In₂GaP₃ (Imm2) by r²SCAN → theoretical band gap 1.27 eV
ZnS (P3m1) by PBE+D3(BJ) → theoretical band gap 2.17 eV; vs experiment: ZnS (phase not stated): band gap = 3.8 eV (298 K)
NbMoN2 (P-3m1), +2% uniaxial strain along [0001] by r²SCAN → theoretical band gap 0.00 eV
GaAl₂B₃N₆ (Amm2) by HSE06@PBE → theoretical band gap 3.56 eV
SnTe₂ (P-3m1), on the lattice of PtTe2 by DFT-LDA → theoretical band gap 0.00 eV
NaVO₂S (P4/mmm) by r²SCAN → theoretical band gap 0.00 eV
NbZr₂O₆ (Immm), -2.4% biaxial strain in the (001) plane by GGA-PBE → theoretical band gap 0.00 eV
IrPtNi₆Si₈ (Pm) by vdW-DF-cx → theoretical band gap 0.00 eV
rhombohedral GeTe by rev-vdW-DF2 → theoretical band gap 0.54 eV; vs experiment: band gap = 0.6 eV (distorted rock salt)
BiSbSeTe₂ (R3m), +2.4% uniaxial strain along [0001] by HSE06@PBE → theoretical band gap 0.21 eV
Sc₃AlN₄ (I4/mmm) by PBE0 → theoretical band gap 2.07 eV
tetragonal BaTiO₃ (P4mm), at 2 GPa by GW (G0W0@PBE) → theoretical band gap 3.34 eV; vs experiment: BaTiO3 (P4mm) at ambient pressure: band gap = 3.25 eV